{"formula": "L12 TiPt3", "sg": "Pm-3m", "xc": "DFT (PBEsol)", "cell volume per atom [Å³/atom]": 14.8, "experiment": "volume 14.80 Å³/atom (diffraction)"}
{"formula": "open-framework silicon (Si24)", "case": "uniaxial [001] strain of -0.8%", "xc": "modified Tersoff (force field)", "cell volume per atom [Å³/atom]": 21.8, "experiment": "unstrained Si (Fd-3m): volume 20.02 Å³/atom (298 K, diffraction)"}
{"formula": "NaNCO", "sg": "R3m", "xc": "DFT-LDA", "one-third of the trace of the high-frequency dielectric tensor": 2.230, "long-wavelength refractive index n_∞ averaged over polarisation directions": 1.493, "optical birefringence (extraordinary minus ordinary)": 0.266, "minimum optical phonon frequency ω_min at the Γ point (imaginary modes negative) [cm⁻¹]": 141.7, "experiment": "refractive index 1.389 (F5_1 type, at 589 nm, in the basal plane)"}
{"formula": "CoPt3Al12", "sg": "P4/mmm", "case": "-2.25% biaxial strain in (001), no Poisson relaxation", "xc": "PET-MAD-S 1.6 (machine-learned potential)", "strain energy E_s [meV/atom]": 15.09, "mean biaxial stress (tension positive) [GPa]": -8.048}
{"formula": "Mn2CoPdNi2", "sg": "P4/mmm", "case": "pressurized to 4 GPa", "xc": "HSE06 hybrid DFT", "remark": "doubtful: the cell isn't fully relaxed", "theoretical bandgap energy [eV]": 0.00}
{"formula": "CoNi2Ga", "sg": "P4/mmm", "case": "-3% biaxial strain in the (001) plane", "xc": "r2SCAN meta-GGA", "remark": "without LO-TO splitting", "highest optical phonon frequency at Γ [cm⁻¹]": 301}
{"formula": "cubic titanium dioxide", "sg": "Fm-3m", "xc": "DFT (PBEsol)", "theoretical bandgap energy [eV]": 1.07, "experiment": "TiO2 (phase not stated): band gap 3.0 eV (298 K)"}
{"formula": "Heusler FeCo2Ga", "case": "pressurized to 6 GPa", "xc": "SevenNet-0 (machine-learned potential)", "cell volume per atom [Å³/atom]": 11.3, "experiment": "FeCo2Ga (Fm-3m) at ambient pressure: volume 11.80 Å³/atom (diffraction)"}
{"formula": "Pb3STe2", "sg": "P-3m1", "xc": "DFT (PBEsol)", "Debye temperature (elastic) [K]": 195.4}
{"formula": "C6H18B3Cl6N3Ge3", "sg": "R3c", "case": "at the lattice parameters of C6H18B3Cl6N3Si3", "xc": "SevenNet-0+D3(BJ) (machine-learned potential)", "polycrystalline shear modulus in the Voigt-Reuss-Hill approximation [GPa]": 7.05, "Hill-averaged Young's modulus [GPa]": 18.33, "elastic stiffness c11 [GPa]": 27.67, "elastic stiffness c12 [GPa]": 13.86, "elastic stiffness c13 [GPa]": 8.15, "elastic stiffness c33 [GPa]": 23.62}
{"formula": "Ti3MoCo2Si3", "sg": "Amm2", "case": "+2% biaxial strain in (001), no Poisson relaxation", "xc": "r2SCAN meta-GGA", "average nearest-neighbor distance ⟨d_NN⟩ [Å]": 2.444, "shortest Co–neighbor distance in the first coordination shell [Å]": 2.315, "longest Co–X distance (X = first-shell neighbor) [Å]": 2.415}
{"formula": "CaIrSn2", "sg": "Cmcm", "xc": "DFT-LDA", "density of states within about 0.2 eV of the Fermi energy [states/eV per atom]": 0.395}
{"formula": "C2H6Cl5SeTa", "sg": "Cmc21", "xc": "rVV10", "orientationally averaged effective hole mass (harmonic average) [mₑ]": 3.477}
{"formula": "In3Ga2P3Sb2", "sg": "Imm2", "case": "at the lattice parameters of In3Ga2As3Sb2", "xc": "DFT (PBEsol)", "theoretical bandgap energy [eV]": 0.00}
{"formula": "PtTaSe4", "sg": "C2/m", "xc": "r²SCAN+rVV10", "density of states within about 0.2 eV of the Fermi energy [states/eV per atom]": 0.518}
{"formula": "NiBiNO", "sg": "P4/nmm", "case": "pressurized to 3 GPa", "xc": "HSEsol", "density of states within about 0.2 eV of the Fermi energy [states/eV per atom]": 0.112}